compound, space group, observed, method, remark, highest optical phonon frequency at Γ [cm⁻¹]
wolframite-type MnMoO₄, -, "MnMoO4 (C2/m): highest zone-centre phonon = 944 cm⁻¹ (powder, Raman spectroscopy)", r²SCAN+U, without LO-TO splitting, 831
ilmenite-type MgMnO₃, -, -, HSE06, without LO-TO splitting, 696
BiTa₃O₉, "P2₁/m, #11", -, r2SCAN, without LO-TO splitting, 961
alpha-Ag₃VO₄, -, "highest zone-centre phonon = 822 cm⁻¹ (powder, 295 K, Raman spectroscopy)", HSE06, without LO-TO splitting, 873
BiAuO₂, "Cmcm, #63", -, r2SCAN, without LO-TO splitting, 666
Rb₃As₂Cl₉, "Pnma, #62", -, r²SCAN+rVV10, without LO-TO splitting, 335
Ba3CrO6, Cmc21, -, r2SCAN, without LO-TO splitting, 917
β-Al₂TiO₅, -, -, HSE06, without LO-TO splitting, 907